DFT results

PET-OMat-S (machine-learned potential) predicts that hexagonal CdSe (-1% equibiaxial strain in (10-10)) has a mean phonon thermal conductivity κph at a temperature of 300 K of 8.272 W/(m·K), a lattice thermal conductivity perpendicular to the c axis at 300 K of 8.177 W/(m·K), a lattice thermal conductivity κL along c at 300 K of 8.461 W/(m·K) and an average κL at 300 K (isotopically pure) of 8.466 W/(m·K). Experiment gives unstrained CdSe (P63mc) a thermal conductivity of 9 W/(m K) (300 K, approximate). Experiment gives unstrained CdSe (hexagonal, P63mc) a thermal conductivity of 6.9 W/(m K) (single crystal, along c). Experiment gives unstrained CdSe (hexagonal, point group 6mm, P63mc) a thermal conductivity of 6.2 W/(m K) (single crystal, in the basal plane, 293 K).

PBEsol predicts that SnHf2SiO8 (space group C2/m, no. 12) (remark: doubtful: two programs disagree under PBEsol) has a mean phonon thermal conductivity κph at a temperature of 300 K of 10.69 W/(m·K) and an average κL at 300 K (isotopically pure) of 10.78 W/(m·K).

PET-OMAD-S+D3(BJ) (machine-learned potential) gives TiGeO4 (space group I-4m2, no. 119) (+2.4% equibiaxial strain in (001)) a mean phonon thermal conductivity κph at a temperature of 300 K of 15.79 W/(m·K), a lattice thermal conductivity perpendicular to the c axis at 300 K of 17.00 W/(m·K), a lattice thermal conductivity κL along c at 300 K of 13.35 W/(m·K) and an average κL at 300 K (isotopically pure) of 15.99 W/(m·K).

r2SCAN+D3(BJ) predicts that HfSnS4 (space group P2/m, no. 10) has a mean phonon thermal conductivity κph at a temperature of 300 K of 4.950 W/(m·K) and an average κL at 300 K (isotopically pure) of 4.993 W/(m·K).

PBEsol predicts that Ca2SbF (space group Pmmn) (remark: doubtful) has a mean phonon thermal conductivity κph at a temperature of 300 K of 2.437 W/(m·K) and an average κL at 300 K (isotopically pure) of 2.448 W/(m·K).

r²SCAN predicts that ZnSnP2 (space group P-4m2, no. 115) has a mean phonon thermal conductivity κph at a temperature of 300 K of 47.68 W/(m·K), a lattice thermal conductivity perpendicular to the c axis at 300 K of 49.84 W/(m·K), a lattice thermal conductivity κL along c at 300 K of 43.37 W/(m·K) and an average κL at 300 K (isotopically pure) of 56.72 W/(m·K). When ZnSnP2 (I-42d) is measured, the thermal conductivity is 4.2 W/(m K) (polycrystal, 300 K, flash thermal diffusivity).

PBEsol gives Si4GeC3 (space group P-43m, no. 215) (remark: metallic, and in good metals electrons carry most of the heat; the lattice part leaves out scattering by electrons, so may be too high) a mean phonon thermal conductivity κph at a temperature of 300 K of 68.35 W/(m·K) and an average κL at 300 K (isotopically pure) of 80.82 W/(m·K).

rev-vdW-DF2 gives AsTeCl (space group P63mc, no. 186) (remark: doubtful) a mean phonon thermal conductivity κph at a temperature of 300 K of 3.151 W/(m·K), a lattice thermal conductivity perpendicular to the c axis at 300 K of 4.239 W/(m·K) and an average κL at 300 K (isotopically pure) of 3.184 W/(m·K).

r²SCAN predicts that Mg3ZnO4 (space group P-43m) (at 4 GPa) has a mean phonon thermal conductivity κph at a temperature of 300 K of 44.22 W/(m·K) and an average κL at 300 K (isotopically pure) of 48.28 W/(m·K).

PET-OMat-S+D3(BJ) (machine-learned potential) gives Al3NAs2 (space group I-4m2, no. 119) (16 GPa) a mean phonon thermal conductivity κph at a temperature of 300 K of 8.496 W/(m·K), a lattice thermal conductivity perpendicular to the c axis at 300 K of 10.88 W/(m·K) and an average κL at 300 K (isotopically pure) of 8.497 W/(m·K).

PET-MAD-S 1.6 (machine-learned potential) predicts that K2LiGaF6 (space group Fm-3m, no. 225) has a mean phonon thermal conductivity κph at a temperature of 300 K of 2.340 W/(m·K) and an average κL at 300 K (isotopically pure) of 2.345 W/(m·K).

PET-OMat-S (machine-learned potential) gives rocksalt AlN a mean phonon thermal conductivity κph at a temperature of 300 K of 56.81 W/(m·K) and an average κL at 300 K (isotopically pure) of 56.84 W/(m·K). In experiments on AlN (2H, P63mc), the thermal conductivity is 2.85 W/(cm K).

r²SCAN predicts that AgGa2BiSe2 (space group I-4m2, no. 119) (remark: metallic, and in good metals electrons carry most of the heat; the lattice part leaves out scattering by electrons, so may be too high) has a mean phonon thermal conductivity κph at a temperature of 300 K of 1.692 W/(m·K), a lattice thermal conductivity perpendicular to the c axis at 300 K of 2.064 W/(m·K) and an average κL at 300 K (isotopically pure) of 1.702 W/(m·K).

PBEsol predicts that tetragonal BaMoO4 has a mean phonon thermal conductivity κph at a temperature of 300 K of 2.294 W/(m·K), a lattice thermal conductivity perpendicular to the c axis at 300 K of 2.415 W/(m·K), a lattice thermal conductivity κL along c at 300 K of 2.053 W/(m·K) and an average κL at 300 K (isotopically pure) of 2.309 W/(m·K).

PET-OMat-S+D3(BJ) (machine-learned potential) predicts that LiNbO3-type LiTaO3 (+1.5% equibiaxial strain in (0001)) has a mean phonon thermal conductivity κph at a temperature of 300 K of 5.769 W/(m·K), a lattice thermal conductivity perpendicular to the c axis at 300 K of 5.098 W/(m·K), a lattice thermal conductivity κL along c at 300 K of 7.110 W/(m·K) and an average κL at 300 K (isotopically pure) of 5.781 W/(m·K). Measurements on unstrained LiTaO3 (R3c) find a thermal conductivity of 4.2 W/(m K) (single crystal), a thermal conductivity of 4.04 W/(m K) (single crystal, manufacturer's value) and a thermal conductivity of 4.4 W/(m K) (298 K).

r²SCAN predicts that MgZn2O3 (space group I4/mmm, no. 139) (3 GPa) has a mean phonon thermal conductivity κph at a temperature of 300 K of 17.44 W/(m·K), a lattice thermal conductivity perpendicular to the c axis at 300 K of 19.07 W/(m·K) and an average κL at 300 K (isotopically pure) of 17.76 W/(m·K).

PET-OMAD-S (machine-learned potential) predicts that GeSiC2 (space group R3m, no. 160) (-1% uniaxial deformation along [0001]) has a mean phonon thermal conductivity κph at a temperature of 300 K of 184.6 W/(m·K), a lattice thermal conductivity perpendicular to the c axis at 300 K of 213.2 W/(m·K), a lattice thermal conductivity κL along c at 300 K of 127.4 W/(m·K) and an average κL at 300 K (isotopically pure) of 251.9 W/(m·K).

r²SCAN gives AlGaN2 (space group P-4m2, no. 115) ((3,3) superlattice) a mean phonon thermal conductivity κph at a temperature of 300 K of 102.6 W/(m·K), a lattice thermal conductivity perpendicular to the c axis at 300 K of 125.8 W/(m·K), a lattice thermal conductivity κL along c at 300 K of 56.15 W/(m·K) and an average κL at 300 K (isotopically pure) of 112.2 W/(m·K).

PET-MAD-S 1.6 (machine-learned potential) gives Cd2ZnSe3 (space group P3m1, no. 156) a mean phonon thermal conductivity κph at a temperature of 300 K of 5.139 W/(m·K), a lattice thermal conductivity perpendicular to the c axis at 300 K of 5.218 W/(m·K), a lattice thermal conductivity κL along c at 300 K of 4.981 W/(m·K) and an average κL at 300 K (isotopically pure) of 5.240 W/(m·K). In the lab, Cd2ZnSe3 (alloy, P63mc) shows a thermal conductivity of 2.449 W/(m K) (295 K, photopyroelectric diffusivity and effusivity).

PET-OMat-S+D3(BJ) (machine-learned potential) predicts that Ga2AlP3 (space group I-4m2, no. 119) (1.5 GPa) has a mean phonon thermal conductivity κph at a temperature of 300 K of 49.75 W/(m·K), a lattice thermal conductivity perpendicular to the c axis at 300 K of 53.68 W/(m·K) and an average κL at 300 K (isotopically pure) of 51.13 W/(m·K).

r²SCAN predicts that B4 MgO has a mean phonon thermal conductivity κph at a temperature of 300 K of 111.2 W/(m·K), a lattice thermal conductivity perpendicular to the c axis at 300 K of 101.4 W/(m·K), a lattice thermal conductivity κL along c at 300 K of 130.6 W/(m·K) and an average κL at 300 K (isotopically pure) of 123.6 W/(m·K). In the lab, MgO (Fm-3m) shows a thermal conductivity of 42 W/(m K) (298 K), a thermal conductivity of 34.3 W/(m K) (ceramic, 293 K, 3-7% porosity) and a thermal conductivity of 40 W/(m K) (ceramic, 293 K, dense).

PET-OMat-S (machine-learned potential) predicts that GeSi5C6 (space group P-4m2, no. 115) has a mean phonon thermal conductivity κph at a temperature of 300 K of 176.2 W/(m·K), a lattice thermal conductivity perpendicular to the c axis at 300 K of 217.2 W/(m·K), a lattice thermal conductivity κL along c at 300 K of 94.30 W/(m·K) and an average κL at 300 K (isotopically pure) of 221.5 W/(m·K).

PET-OMAD-S (machine-learned potential) predicts that Ga4Bi3As (space group R3m, no. 160) (remark: metallic, and in good metals electrons carry most of the heat; the lattice part leaves out scattering by electrons, so may be too high) has a mean phonon thermal conductivity κph at a temperature of 300 K of 4.580 W/(m·K), a lattice thermal conductivity perpendicular to the c axis at 300 K of 4.873 W/(m·K), a lattice thermal conductivity κL along c at 300 K of 3.995 W/(m·K) and an average κL at 300 K (isotopically pure) of 4.597 W/(m·K).

PET-OMAD-S (machine-learned potential) gives ScGaN2 (space group Pmn21) a mean phonon thermal conductivity κph at a temperature of 300 K of 51.15 W/(m·K) and an average κL at 300 K (isotopically pure) of 52.87 W/(m·K).